First-principles data

Mg3SiGe2N6 [P31c] | PBEsol | cell volume per atom: 11.6 Å³/atom
B11 AuTi [P4/nmm] | r²SCAN | cell volume per atom: 16.9 Å³/atom [experiment: AuTi (Pm-3m): volume = 17.23 Å³/atom (diffraction)]
orthorhombic SnCdO2 [Cmc21] | LDA (remark: doubtful: it relaxed to a cell whose proportions differ from the given one's by over 8%) | cell volume per atom: 14.3 Å³/atom
monoclinic W5Sr5Si6 [Cm] | PBEsol | cell volume per atom: 23.0 Å³/atom
monoclinic GaMn3Li2O6 [C2] | PBE+U | cell volume per atom: 10.1 Å³/atom
tetragonal Ni4Co2FeMn [P-4m2] | PET-OMat-S (machine-learned potential) | cell volume per atom: 11.1 Å³/atom
orthorhombic Ga2PAs [Cmm2], [100] axis strained uniaxially by -1% | PBEsol | cell volume per atom: 21.2 Å³/atom
rhombohedral InSc3YN5 [R3m] | PET-OMat-S (machine-learned potential) | cell volume per atom: 12.5 Å³/atom
Pb2SSe [R-3m] | SevenNet-0 (machine-learned potential) | cell volume per atom: 28.6 Å³/atom
orthorhombic ZnAgPt2 [Pmmm], (100) biaxial strain, ε = +2% | PBEsol | cell volume per atom: 15.2 Å³/atom
YCd4PO4 [P4/mmm] | PBE | cell volume per atom: 16.9 Å³/atom
Mn2CoAgSb2 [R3m], -2% uniaxial strain along [11-20] | MACE-MPA-0 (machine-learned potential) | cell volume per atom: 19.3 Å³/atom
half-Heusler CoNbSb, (001) biaxial strain, ε = +0.8% | LDA | cell volume per atom: 16.8 Å³/atom
bcc Ta, at 5 GPa | r²SCAN | cell volume per atom: 17.7 Å³/atom [experiment: Ta (Im-3m) at ambient pressure: volume = 18.06 Å³/atom (diffraction)]
rhombohedral Zn [R-3m] | r²SCAN+D3(BJ) | cell volume per atom: 14.3 Å³/atom [experiment: Zn (P63/mmc): volume = 15.21 Å³/atom (diffraction)]
orthorhombic SnHf3O8 [Amm2], [001] axis strained uniaxially by +0.75% | PBE | cell volume per atom: 11.5 Å³/atom
orthorhombic Hf2SnO6 [C222] | PBEsol | cell volume per atom: 24.1 Å³/atom
orthorhombic GeSi2S6 [C222] | PBEsol | cell volume per atom: 27.2 Å³/atom
trigonal GaCuO2 [P3m1] | MACE-MPA-0 (machine-learned potential) | cell volume per atom: 12.7 Å³/atom [experiment: GaCuO2 (R-3m): volume = 11.32 Å³/atom (diffraction)]
monoclinic TiZr3O6Te2 [Pm], (010) biaxial strain, ε = -0.8% | r²SCAN | cell volume per atom: 16.6 Å³/atom
orthorhombic Co6Mn [Cmcm] | PET-OMat-S (machine-learned potential) | cell volume per atom: 11.3 Å³/atom
Ta2W2Mo3 [C2/m], -0.8% biaxial strain in the (001) plane | r²SCAN | cell volume per atom: 16.2 Å³/atom
trigonal ZrPbNSb [P3m1] | PBE | cell volume per atom: 24.3 Å³/atom
In2PAs [R3m] | PET-MAD-S 1.6 (machine-learned potential) | cell volume per atom: 27.0 Å³/atom